- LiCo₂Ge in Fm3̄m: r2SCAN density 7.61 g cm⁻³, decomposition energy (negative if stable) 95 meV per atom, cohesive energy per atom 3.80 eV/atom, DOS at the Fermi level 0.33 per eV per atom
- Zr7Cu2Te2 in Imm2: r2SCAN calculated band-gap energy 0.0 eV
- Li₄MnCu₄P in P4/n: r2SCAN largest local moment 3.97 μB, magnetisation μ_0M 0.38 T, absolute DOS spin polarization at E_F 24 %, energy of the lowest non-ferromagnetic order relative to the ferromagnetic state 14 meV per magnetic atom
- Y12Ni6Pb in Im-3: r2SCAN largest local moment 0.09 μB, magnetisation μ_0M 0.05 T, absolute DOS spin polarization at E_F 15 %, energy of the lowest non-ferromagnetic order relative to the ferromagnetic state 7 meV per magnetic atom
- KCoF4 in Cmcm: r²SCAN+U largest local moment 3.08 μB, magnetisation μ_0M 0.00 T, energy of the lowest non-ferromagnetic order relative to the ferromagnetic state -114 meV per magnetic atom
- Cs₅Pd₂Pb₈ in Cmmm: r²SCAN+rVV10 ΔE_f -0.3 eV/atom
- ordered Zr₀.₅Ti₀.₅F₃ in Fm3̄m: r²SCAN+rVV10 average volume per atom 17 A^3/atom [experiment: volume 17.29 Å³/atom (diffraction)]
- LaCdAs₂ in P2₁/m: r²SCAN+rVV10 calculated band-gap energy 0.0 eV
- ordered Cs₀.₆Na₀.₄Cl in P4/mmm: r²SCAN+rVV10 total magnetic moment per atom 0.0 μB/atom
- CsBa2Cl5 in I4/mcm: r²SCAN+rVV10 density 3.76 g cm⁻³, decomposition energy (negative if stable) 38 meV per atom, cohesive energy per atom 4.29 eV/atom
- In3AlN4 in Pmn21, (010) surface, against: water: HSE06, with the vacuum from r²SCAN IP (HSE06) 5.80 eV, HSE06 electron affinity 4.14 eV
- Cu₂Mn₃O₈ in C2/m: r2SCAN (remark: the magnetic order is undecided) total magnetic moment per atom 0.2 μB/atom
- Li₂LuScTe₄ in P3̄m1: r²SCAN+rVV10 total magnetic moment per atom 0.0 μB/atom
- Zr₂BSe in R3̄m, spin polarisation off: r2SCAN average volume per atom 18 A^3/atom
- Cu7O6 in R-3m: r2SCAN density 5.40 g cm⁻³, decomposition energy (negative if stable) 78 meV per atom, cohesive energy per atom 4.03 eV/atom
- ZnAlF₅ in Immm: DD-r²SCANH with spin-orbit coupling bandgap difference (lowest direct − fundamental, DD-r2SCANH) 0.03 eV
- SbF₅ in Cc: r²SCAN+D4 density 4.22 g cm⁻³
- FeVMoO₇ in R3̄: r²SCAN+U total magnetic moment per atom 0.0 μB/atom
- CuNiTe2O8 in P21/c: HSE06 calculated band-gap energy 2.4 eV
- CsBaI3 in Cmcm: r²SCAN+rVV10 average volume per atom 51 A^3/atom
- Ir₃Si in Pnma: r2SCAN density 18.13 g cm⁻³, decomposition energy (negative if stable) 111 meV per atom, cohesive energy per atom 6.82 eV/atom, DOS at the Fermi level 0.63 per eV per atom [experiment: Ir3Si (I4/mcm): density 18.511 g/cm³ (X-ray)]
- CsLiMgI4 in I222: r²SCAN+rVV10 total magnetic moment per atom 0.0 μB/atom
- CaZn(CO₃)₂ in R32: HSE06 average volume per atom 11 A^3/atom
- PbCO₃ in R3m: r2SCAN ΔE_f -1.5 eV/atom [experiment: PbCO3 (cerussite, Pnma): formation enthalpy -699.2 kJ/mol (298.15 K)]